Computed values

| formula | space group | functional | lattice constant a [Å] | lattice constant c [Å] | observed |
|---|---|---|---|---|---|
| alpha-zirconium | P63/mmc | PBE+D3 | 3.184 | 5.114 | a = 3.232, c = 5.147 Å |
| RbTi2(PO4)3 | R-3c | revPBE+D3 | 8.344 | 23.912 | a = 8.29, c = 23.53 Å (295 K, diffraction) |
| defect chalcopyrite HgIn2Te4 | - | r2SCAN0 | 6.326 | 12.484 | a = 6.186, c = 12.37 Å (defect chalcopyrite, 298 K, structure assignment uncertain) |
| Sr2CuO2Br2 | I4/mmm | HSEsol | 3.938 | 17.615 | a = 3.991, c = 17.136 Å (diffraction) |